Computed values

According to r²SCAN+rVV10, Cs₂CuHg₂O₄ [P2/m] has an energy relative to competing phases of 28 meV/atom.

At the DFT-r2SCAN level, Fe3Ni [P4/mmm] shows a cell volume per atom of 12 A^3/atom.

At the DFT-r2SCAN level, Ti4MoC5 [I4/m] shows a total magnetic moment per atom of 0.0 μB per atom.

At the r²SCAN+rVV10 level, aluminium metaborate [P-1] shows a calculated energy gap of 5.9 eV.

According to PET-MAD, harmonic (on a structure that the potential relaxed and DFT didn't), calcium dioxide [Immm] has a wavenumber of the lowest-lying q = 0 optical phonon computed with an ML potential (negative for an unstable mode) of 237 cm⁻¹, an ω_max(Γ) (MLIP, no LO-TO splitting) of 897 cm⁻¹, a lowest phonon frequency at cell-doubling wavevectors from a machine-learning potential (negative if imaginary) of 110 cm⁻¹, a wavenumber of the largest imaginary mode from a machine-learned force field (written as negative, 0 if absent) of 0 cm⁻¹, a MLIP maximum phonon frequency of 915 cm⁻¹ and an average phonon frequency from a machine-learning interatomic potential of 327 cm⁻¹.

At the r²SCAN+rVV10 level, CsHSO₄·H₂O [P1] shows a heat of formation of -1.5 eV per atom.

At the DFT-r2SCAN level, KAuTl₂ [P6₃/mmc] shows a total magnetic moment per atom of 0.0 μB per atom.

At the DFT-PBE level, RhPd₄Pt₃ [R-3m] shows a calculated energy gap of 0.0 eV.

According to DFT-r2SCAN, GaRuO₄ [Cmmm] has a largest site-resolved magnetic moment of 1.51 μ_B, a spontaneous magnetization of 0.00 T, a magnitude of the spin polarization at the Fermi level of 0.0 % and a FM stabilisation energy against the most favourable competing order of -31 meV per magnetic atom.

According to DFT-PBE, CsBaIr [Pnma] has a heat of formation of 0.2 eV per atom.

At the r²SCAN+rVV10 level, Ag₂HgP₂ [Cmcm] shows a shear modulus μ of 16 GPa and a Young's modulus (Y) of 43 GPa.

At the r²SCAN+rVV10 level, AlSi₂As [I-42d] shows a total magnetic moment per atom of 0.0 μB per atom.

According to DFT-r2SCAN, CsYMnSe₃ [Cmcm] has a largest site-resolved magnetic moment of 4.15 μ_B, a spontaneous magnetization of 0.00 T and a FM stabilisation energy against the most favourable competing order of -63 meV per magnetic atom.

According to r²SCAN+rVV10, averaged at 300 K, Rb₂HgTe₂ [Ibam] has a direction-averaged hole mass of 1.48 m₀.

At the r²SCAN+U+rVV10 level, LiFeCl₄ [P2₁/c] shows a cell volume per atom of 20 A^3/atom.

At the r²SCAN+U fit to orders, Monte Carlo level, R-phase bismuth iron oxide (transition: Néel) shows a Néel temperature from energy mapping of 544 K. In the lab, it shows a Néel temperature of 402 °C (perovskite, R3c).

At the DFT-PBE level, Ca₃Ag₂Al₇ [R-3m] shows a cell volume per atom of 21 A^3/atom. In experiments on it, the volume is 20.31 Å³/atom (diffraction).

According to DFT-r2SCAN, NaTcF₆ [R-3] has a heat of formation of -2.5 eV per atom.

According to DFT-r2SCAN, Ag₂F₅ [C2/m] has a heat of formation of -1.2 eV per atom.

At the r²SCAN+rVV10 level, NiC₄N₄H₄ [C2/m] shows a crystal density of 1.69 g/cm3, an energy relative to competing phases of 143 meV/atom, an energy of cohesion of 4.98 eV per atom and a density of states at the Fermi level of 0.11 per eV per atom.

At the DFT-r2SCAN level, Li₂Hg₄O₃ [Fmm2] shows a crystal density of 9.04 g/cm3, an energy relative to competing phases of 48 meV/atom and an energy of cohesion of 2.37 eV per atom.

According to DFT-HSE06, TeO2 [Pca21] has a total magnetic moment per atom of 0.0 μB per atom.

According to DFT-PBE, TaNbB₂ [Pmc2₁] has a cell volume per atom of 11 A^3/atom.

According to r²SCAN+rVV10, ZnCrReO₆ [P4₂nm] has a total magnetic moment per atom of 0.0 μB per atom.